Relaxed structures from a DFT study of interstitial Ni in Bi2Te3 (R-3m)

They can include metastable forms and reference structures, such as a clean host or a free molecule. Learned potentials proposed many of the starting structures, and made any amorphous part.

A periodic cell (Bi20NiTe30, net moment 2 μB), relaxed in DD-RSH-CAM with forces of up to 0.21 eV/Å left:
51
Lattice="-10.9873 3.8061 0 -2.1975 6.3435 -10.4599 -2.1975 -8.8809 -10.4599" pbc="T T T"
Bi -13.184 -0.021 -18.893
Bi -8.797 0.015 -18.883
Te -10.978 -1.274 -17.167
Te -6.628 -1.311 -17.158
Te -13.248 2.477 -17.154
Te -8.839 2.494 -17.122
Te -8.772 -2.511 -14.338
Te -4.376 -2.474 -14.253
Te -13.17 -2.351 -14.259
Te -10.992 1.308 -14.263
Te -13.189 5.066 -14.287
Te -6.612 1.296 -14.219
Te -8.792 5.089 -14.236
Bi -6.609 -3.779 -12.565
Bi -8.829 -0.034 -12.576
Bi -11.002 -3.685 -12.514
Bi -4.41 0.006 -12.489
Bi -13.185 0.072 -12.463
Bi -11.023 3.816 -12.531
Bi -13.148 7.595 -12.549
Bi -6.726 3.746 -12.405
Te -8.815 -5.07 -10.498
Te -4.411 -5.052 -10.496
Te -11.011 -1.345 -10.513
Te -6.614 -1.291 -10.465
Te -10.992 6.343 -10.478
Te -6.618 6.371 -10.49
Te -2.221 -1.222 -10.404
Te -8.846 2.473 -10.445
Te -4.411 2.535 -10.448
Bi -2.216 -6.527 -8.558
Bi -8.754 5.086 -8.453
Bi -8.815 -2.565 -8.4
Bi -4.423 -2.531 -8.41
Bi -11.025 1.169 -8.388
Bi -6.609 1.227 -8.421
Bi -2.18 1.316 -8.393
Bi -4.447 5.054 -8.419
Te -2.313 -3.984 -6.671
Te -8.842 -0.072 -6.665
Te -6.642 3.741 -6.679
Te -2.266 3.824 -6.685
Te -4.396 -0.055 -6.646
Te -10.976 4.421 -6.369
Ni -12.165 2.148 -6.087
Te -4.394 2.595 -3.85
Te -8.81 2.566 -3.843
Te -2.251 -1.24 -3.67
Bi -6.629 1.305 -2.104
Bi -2.182 1.412 -2.093
Te -0.017 -0.036 -0.056
